Computed values

Task: estimate the DFT-HSE06 result for PbSbO2I (Cmcm, orthorhombic).
Answer: calculated direct gap Eg^dir 2.78 eV
In experiments on PbSbO2I (alloy, I4/mmm), the band gap is 2.48 eV (UV/Vis diffuse reflectance).

Task: estimate the DFT-HSE06 result for LuCaNaF6 (P3, trigonal).
Answer: calculated direct gap Eg^dir 9.67 eV, D_calc 5.38 g/cc and ΔE vs. competing phases 2 meV per atom